{"compound": "cubic CsHgCl3", "space_group": "Pm-3m", "method": "r2SCAN+rVV10", "bulk modulus [GPa]": 37}
{"compound": "Ba2Mg14Pt8Cu21", "space_group": "R3m", "method": "r2SCAN meta-GGA", "shear modulus μ [GPa]": 39, "modulus of elasticity in tension [GPa]": 99}
{"compound": "triclinic CuWO4", "space_group": "P-1", "method": "r2SCAN+U", "volume [Å³ per atom]": 11.1, "experiment": "volume = 11.10 Å³/atom (diffraction)"}
{"compound": "PdTe2", "space_group": "P-3m1", "system": "(0001) surface plane", "method": "r2SCAN+D4", "work function [eV]": 4.84}
{"compound": "Pd3As2P4", "space_group": "Pbca", "method": "r2SCAN meta-GGA", "shear modulus μ [GPa]": 56, "modulus of elasticity in tension [GPa]": 143}
{"compound": "CsNbBAsO6", "space_group": "Pna2_1", "method": "HSE06 hybrid DFT", "calculated VBM–CBM gap [eV]": 4.28}
{"compound": "AgReO4", "space_group": "I41/a", "system": "Cd on Ag's site", "method": "a hydrogen-like model (on r2SCAN+rVV10's band mass)", "remark": "a hydrogen-like estimate", "HSE06 donor transition level of the dopant below the conduction-band minimum [eV]": 0.23, "deepest defect transition level measured from the nearer of the VBM and CBM (HSE06) [eV]": 0.23}
{"compound": "Ca7Mg16BeF48", "space_group": "Pm", "system": "(11-1) surface plane", "method": "r2SCAN meta-GGA", "surface energy σ [J/m2]": 0.69}
{"compound": "AlSi2S", "space_group": "P-3m1", "system": "neutral vacancy on the S sublattice (V_S), S-rich growth conditions", "method": "HSE06 hybrid DFT", "formation energy E_f [eV]": 4.27}
{"compound": "Sc2Ru3Si", "space_group": "R-3m", "method": "r2SCAN meta-GGA", "volume [Å³ per atom]": 15.8}
{"compound": "Sc2HfN3", "space_group": "P6_3/mmc", "method": "r2SCAN meta-GGA", "ΔHf [eV per atom]": -2.09}
{"compound": "TiVB3", "space_group": "I4_1/amd", "system": "spin-restricted", "method": "r2SCAN meta-GGA", "calculated VBM–CBM gap [eV]": 0.00}